Calculated properties

## Ba-Sn-Bi compound Ba2Sn6Bi (P-3m1, trigonal)
r²SCAN results
average volume per atom: 32 Å³/atom

## Ba3YSb3 (C2/c)
r2SCAN+rVV10 results
average volume per atom: 39 Å³/atom

## Co-Ni-Rh compound Co5Ni6Rh (Cmmm, orthorhombic)
r²SCAN results
average volume per atom: 11 Å³/atom

## Ir-Cu-Ga compound IrCuGa2 (Cmme, orthorhombic)
r²SCAN results
average volume per atom: 14 Å³/atom

## ytterbium platinum silicide (YbPtSi) (Pnma, orthorhombic)
r²SCAN results
average volume per atom: 18 Å³/atom

## V-Cr-Ni compound VCrNi6 (Pmm2, orthorhombic)
r²SCAN results
average volume per atom: 11 Å³/atom

## bcc Na
r²SCAN results
average volume per atom: 38 Å³/atom
observed: volume 37.71 Å³/atom (5 K, diffraction)

## Y-Mg-Zn compound YMg4Zn (Pmma, orthorhombic)
r²SCAN results
average volume per atom: 23 Å³/atom

## CHLiO2 (C2/c, monoclinic)
r2SCAN+rVV10 results
average volume per atom: 12 Å³/atom
observed: volume 12.04 Å³/atom (300 K, diffraction)

## potassium gold oxide (K5AuO2) (Cmcm, orthorhombic)
r2SCAN+rVV10 results
average volume per atom: 28 Å³/atom

## AgCu4(PO4)3 (C2/c, monoclinic)
r2SCAN+U results
average volume per atom: 11 Å³/atom

## cesium cerium fluoride (Cs2CeF6) (P-3m1, trigonal)
r²SCAN results
average volume per atom: 21 Å³/atom

## La2Zn3In (Fmmm)
r²SCAN results
average volume per atom: 25 Å³/atom

## CaLaNi (Cmcm)
r²SCAN results
average volume per atom: 29 Å³/atom

## Y-Rh-Ga compound Y4RhGa12 (Im-3m, cubic)
r²SCAN results
average volume per atom: 18 Å³/atom

## La3GaSe2 (Immm)
r2SCAN+rVV10 results
average volume per atom: 29 Å³/atom

## Sr-Rh-Ir-Sn compound SrRhIrSn2 (P4/nmm, tetragonal)
r²SCAN results
average volume per atom: 22 Å³/atom

## ZnZr4N2S (P-6m2, hexagonal)
r²SCAN results
average volume per atom: 16 Å³/atom

## Sr-Ag-Bi compound Sr5Ag2Bi5 (C2/m, monoclinic)
r2SCAN+rVV10 results
average volume per atom: 33 Å³/atom

## silver selenide (AgSe4) (P21/c, monoclinic)
r2SCAN+rVV10 results
average volume per atom: 25 Å³/atom

## Co-Pd compound CoPd8 (I4/mmm, tetragonal)
r²SCAN results
average volume per atom: 15 Å³/atom

## Sr5Sb3F (I4/mcm, tetragonal)
r2SCAN+rVV10 results
average volume per atom: 32 Å³/atom

## barium zinc molybdenum nitride (Ba2ZnMoN4) (Pmmn, orthorhombic)
r²SCAN results
average volume per atom: 17 Å³/atom

## Ca5Ni2As (I4/mcm)
r²SCAN results
average volume per atom: 25 Å³/atom